Computed values

InAl8 (space group I4/mmm), (001) surface, 8.0 Å film; r²SCAN+SOC; work function Φ: 4.32 eV
L21 ScNi2Ga; WC; near-Fermi-level density of states (DOS, window half-width ≈ 0.4 eV): 0.655 states/eV per atom
ZrAg5 (space group P4/mmm); PBEsol; lowest optical phonon frequency at Γ (imaginary shown as negative): 66.14 1/cm
Sr2LaFe3O9 (space group P-3m1); vdW-DF-C09; near-Fermi-level density of states (DOS, window half-width ≈ 0.4 eV): 0.329 states/eV per atom; DOS spin polarization near E_F: -47.23 %; largest local magnetic moment (spin contribution): 2.738 Bohr magnetons [experimental value: Sr2LaFe3O9 (P-3c1): ordered moment = 2.53 μB (for Fe, 5 K, neutron powder diffraction)]
(100) CsNa2CuS2 surface (space group I4/mmm), t_film = 7.4 Å; PBEsol (remark: doubtful: the cells may differ in a second way, such as a distortion that only some of them made, so their differences needn't come from the stated change); electron affinity: 2.21 eV
(100) ScSbTe surface (space group I4/mmm), t_film = 6.2 Å; r²SCAN+D3(BJ); specific surface energy: 0.94 J/m2
In3GaTeSeS2 (space group Pm); PBEsol; orientationally averaged effective hole mass (harmonic average): 0.433 m0; Hill shear modulus: 19.54 GPa; VRH-averaged elastic modulus E: 47.92 GPa; Poisson's ratio from the Hill-averaged bulk and shear moduli: 0.226; v_L (polycrystal): 3.118 km s⁻¹; S-wave velocity of the polycrystalline material: 1.854 km s⁻¹
CaMgAuIn (space group C2/m); PBEsol; enthalpy of formation: -0.56 eV atom⁻¹